DFT results

Compound & Symmetry & System & Theory & Remark & Result & experimental value \\
\hline
GaAg₃Mg₄ & P4/mmm, #123 & - & SevenNet-l3i5 (machine-learned potential) & - & C44 20.87 GPa; Poisson's ratio (Hill) 0.403 & - \\
Zn₃AuPd₂ & P4/mmm, #123 & +1.5% biaxial strain in (001), no Poisson relaxation & PET-OMAD-S (machine-learned potential) & - & ΔE vs. the undeformed cell 5.802 meV per atom; average in-plane normal stress (+ tensile, − compressive) 4.186 GPa & - \\
Ta₂ZrN & P4/nmm, #129 & - & LDA & doubtful: it includes the strain energy of another functional's geometry & heat of formation -1.04 eV per atom & - \\
IrCo₃Nb₄ & I4/mmm, #139 & [110] axis strained uniaxially by -4.5% & PET-MAD-S 1.6 (machine-learned potential) & - & ΔE vs. the undeformed cell 3.149 meV per atom; longitudinal stress in uniaxial tension (+) or compression (−) -1.360 GPa & - \\
cubic FeBaO₃ & Pm3̄m, #221 & pressure: 1.5 GPa & r²SCAN+SOC & - & density of states within about 0.2 eV of the Fermi energy 0.139 states/eV per atom; maximum spin magnetic moment on a single atom 3.432 μ_B; largest absolute orbital contribution to an atom's magnetic moment 0.015 μ_B & - \\
K₃GeSe₃ & C2/m, #12 & (010) plane strained biaxially by -1.2% & r²SCAN & without LO-TO splitting & highest optical phonon frequency at Γ 300 cm⁻¹ & - \\
Nb₆TiZr₂ & Fmmm, #69 & - & GGA-PBEsol & - & softest optical mode frequency at q = 0 (negative if unstable) 97.89 cm⁻¹ & - \\
Y2Cu2Sn2Se5S & P1 & - & GGA-PBEsol & - & mean atomic volume 22.5 Å3/atom & - \\
WMo2STe3Se2 & Cm & -1.5% biaxial strain in the (001) plane & rVV10 & - & ΔE vs. the undeformed cell 5.606 meV per atom; average in-plane normal stress (+ tensile, − compressive) -2.552 GPa & - \\
ordered Rb₀.₅Li₀.₅I & Cmcm, #63 & - & r²SCAN & doubtful & hole effective mass (harmonic mean over directions) 0.980 mₑ & - \\
Ag₂BaSiS₄ & I222, #23 & keeping the BaAg₂SiSe₄ lattice & HSE & - & calculated Eg (direct) 2.580 eV & unstrained Ag2BaSiS4 (I-42m): smallest direct gap = 2.7 eV (powder, diffuse reflectance) \\
Cs₂GeCl₅Br & I4mm, #107 & [110] axis strained uniaxially by +0.8% & HSE & - & softest optical mode frequency at q = 0 (negative if unstable) 39.28 cm⁻¹ & - \\
Rb3VO4 & I-42m & - & PET-MAD-S 1.6 (machine-learned potential) & - & mean atomic volume 22.6 Å3/atom & - \\
Hf2SSe3 & P-1 & - & GGA-PBEsol & - & calculated energy gap 0.35 eV & Hf2SSe3 (alloy, P-3m1): band gap = 1.35 eV (300 K, optical absorption edge) \\
MgCdSSe & Pmm2 & at 0.5 GPa & HSE & - & calculated energy gap 2.66 eV & - \\
L12 Pd₃Cr & - & - & optB86b-vdW & - & mean atomic volume 14.5 Å3/atom & - \\